Computed values

## RuO2 (Pa-3, no. 205)
vdW-DF2 results
isotropic shear modulus: 133 GPa
E_iso: 337 GPa
aggregate Poisson's ratio: 0.266
C11: 403 GPa
C12: 157 GPa
C13: 157 GPa

## orthorhombic LaRhO3, on the r2SCAN structure
G0W0@r2SCAN, plus r2SCAN's shift by spin-orbit coupling results
theoretical direct gap Eg^dir: 1.61 eV
measured: band gap 1.35 eV

## CePt (Cmcm)
BEEF-vdW results
ΔHf: -1.07 eV/atom
measured: formation enthalpy -1.076 eV/atom (298 K, high temperature calorimetry)

## olivine-type Mg2GeSe4, on the r2SCAN structure
B3LYP results
theoretical energy band gap: 2.80 eV
measured: band gap 2.02 eV (orthorhombic, single crystal)

## EuTiO3 (Pm-3m, no. 221)
PBE+D3 results
volume per atom: 11.8 Å³/atom
measured: volume 11.91 Å³/atom (diffraction)

## C15 YFe2
MS2 results
ΔHf: 0.07 eV/atom

## Yb-211 (BaYb2CuO5)
B3LYP results
theoretical energy band gap: 3.02 eV

## Cr2AlC MAX phase (P63/mmc)
SCAN results
ΔHf: -0.13 eV/atom

## HfRh (Pm-3m)
r2SCAN0 results
μ_spin(Rh): 0.91 μ_B

## YbAgGe (P-62m, no. 189)
revTPSS results
net magnetic moment μ: 0.00 μB per atom

## LiI (Fm-3m)
r2SCAN+D4 results
isotropic shear modulus: 14.5 GPa
E_iso: 35.6 GPa
aggregate Poisson's ratio: 0.227
C11: 38.2 GPa
C12: 13.5 GPa
C13: 13.5 GPa
measured: shear modulus 10.89 GPa (rock salt, single crystal, 295 K, Hill average of single-crystal constants, ultrasonic pulse), Young's modulus 27.45 GPa (NaCl structure, polycrystal, 298 K, Voigt-Reuss-Hill average of single-crystal constants, from single-crystal elastic constants), Poisson's ratio 0.261 (rock salt, single crystal, 295 K, Hill average of single-crystal constants, ultrasonic pulse), C11 29.2 GPa (an adiabatic constant, at room temperature), C12 14 GPa (single crystal, 298 K)

## K2WO4 (C2/m, no. 12)
HSE06 results
volume per atom: 18.8 Å³/atom
measured: volume 18.36 Å³/atom (diffraction)

## PbF2 (Fm-3m)
BEEF-vdW results
remark: without LO-TO splitting
top zone-centre optical mode: 234 1/cm
measured: highest zone-centre phonon 257 cm⁻¹ (300 K, Raman scattering)

## YNi2B2C (I4/mmm, no. 139)
PBE results
longitudinal acoustic velocity (vL): 6.82 km s⁻¹
transverse acoustic velocity: 3.51 km s⁻¹
Debye temperature: 523 K
measured: Debye temperature 533 K (single crystal, calorimetric, relaxation calorimetry)

## Cr5Ge3 (I4/mcm, no. 140)
HSE06 results
μ_spin(Cr): 3.57 μ_B

## BaLa2In2S7 (Pbam, no. 55), on the r2SCAN structure
DD-RSH-CAM with spin-orbit coupling results
theoretical direct gap Eg^dir: 2.56 eV